{"formula": "orthorhombic Rh2CdIn3", "sg": "Fmmm", "xc": "HSE06", "bulk modulus [GPa]": 106}
{"formula": "monoclinic Ca4Au4As3P", "sg": "Cm", "xc": "PBEsol", "bulk modulus [GPa]": 67}
{"formula": "rhombohedral In2Al2P3Sb", "sg": "R3m", "xc": "HSE06", "bulk modulus [GPa]": 69}
{"formula": "CrIn2SbO8", "sg": "Cmmm", "xc": "PBEsol", "bulk modulus [GPa]": 186}
{"formula": "tetragonal OsGaTl", "sg": "I4mm", "xc": "PET-OMat-S (machine-learned potential)", "bulk modulus [GPa]": 84}
{"formula": "Zr2Ru", "sg": "P-3m1", "xc": "PET-MAD-S 1.6 (machine-learned potential)", "bulk modulus [GPa]": 126}
{"formula": "monoclinic Ti4AlSn", "sg": "C2/m", "xc": "PBEsol", "bulk modulus [GPa]": 123}
{"formula": "rhombohedral In3GaAlSb5", "sg": "R3m", "xc": "PBEsol", "bulk modulus [GPa]": 46}
{"formula": "monoclinic Sc3H2FBr3I3", "sg": "Cm", "xc": "rVV10", "bulk modulus [GPa]": 33}
{"formula": "monoclinic Mg4AsPN6", "sg": "Cm", "xc": "PET-OMat-S+D3(BJ) (machine-learned potential)", "bulk modulus [GPa]": 144}
{"formula": "orthorhombic Ba2Ir2RhAuB4", "sg": "C222", "xc": "PBEsol", "bulk modulus [GPa]": 102}
{"formula": "trigonal WSi5C6", "sg": "P3m1", "xc": "PET-MAD-S 1.6 (machine-learned potential)", "bulk modulus [GPa]": 217}
{"formula": "hexagonal WTaTiC3", "sg": "P-6", "xc": "PET-OMat-S (machine-learned potential)", "bulk modulus [GPa]": 277}
{"formula": "orthorhombic SiC", "sg": "I212121", "xc": "PBEsol", "bulk modulus [GPa]": 192, "experiment": "SiC (zinc-blende (B3, 3C), F-43m): bulk modulus = 221 GPa (powder, 300 K, in situ synchrotron XRD)"}
{"formula": "hexagonal Zr3IrAu2Zn3", "sg": "P-62m", "xc": "MACE-MPA-0 (machine-learned potential)", "bulk modulus [GPa]": 117}
{"formula": "monoclinic ScNb2Pt6Ni3", "sg": "C2/m", "xc": "SevenNet-l3i5 (machine-learned potential)", "bulk modulus [GPa]": 207}
{"formula": "orthorhombic Cu2CdSiSe2Te2", "sg": "Fmm2", "xc": "PBEsol", "bulk modulus [GPa]": 62}
{"formula": "monoclinic Y2Co2RhGe", "sg": "C2/m", "xc": "PET-OMat-S (machine-learned potential)", "bulk modulus [GPa]": 121}
{"formula": "orthorhombic WN", "sg": "Pnma", "xc": "PET-OMAD-S (machine-learned potential)", "bulk modulus [GPa]": 354, "experiment": "WN (P-6m2): bulk modulus = 342 GPa (powder, hydrostatic volume compression)"}
{"formula": "monoclinic Sc5GaN6", "sg": "P2/m", "xc": "MACE-MPA-0 (machine-learned potential)", "bulk modulus [GPa]": 196}
{"formula": "TiNbAl6", "sg": "P4/mmm", "xc": "PBEsol", "bulk modulus [GPa]": 122}
{"formula": "trigonal SrAg2Se2", "sg": "P-3m1", "xc": "N12", "bulk modulus [GPa]": 50}
{"formula": "hexagonal LuNiZn4", "sg": "P-6m2", "xc": "MACE-MPA-0 (machine-learned potential)", "bulk modulus [GPa]": 93}
{"formula": "tetragonal HfPd5Al", "sg": "P4/mmm", "xc": "PBEsol", "bulk modulus [GPa]": 175}
{"formula": "CaReBr5Cl", "sg": "P1", "xc": "rVV10", "remark": "not the ground state", "bulk modulus [GPa]": 15}
{"formula": "SnSiGe4N8", "sg": "Pm", "xc": "PET-OMAD-S+D3(BJ) (machine-learned potential)", "bulk modulus [GPa]": 143}
{"formula": "orthorhombic AgAlTe2", "sg": "Pmn21", "xc": "PET-OMat-S (machine-learned potential)", "bulk modulus [GPa]": 38}
{"formula": "cubic Mg2NiAg", "sg": "Fm-3m", "xc": "MACE-MPA-0 (machine-learned potential)", "bulk modulus [GPa]": 69}
{"formula": "orthorhombic MnNi5", "sg": "Cmmm", "xc": "MACE-MPA-0 (machine-learned potential)", "bulk modulus [GPa]": 184}
{"formula": "orthorhombic NbWPd2", "sg": "Pmmm", "xc": "PBEsol", "bulk modulus [GPa]": 246}
{"formula": "rhombohedral PdPbF6", "sg": "R-3m", "xc": "PET-MAD-S 1.6 (machine-learned potential)", "bulk modulus [GPa]": 66}
{"formula": "tetragonal AgCdHgGaTe4", "sg": "I-4", "xc": "PBEsol", "bulk modulus [GPa]": 45}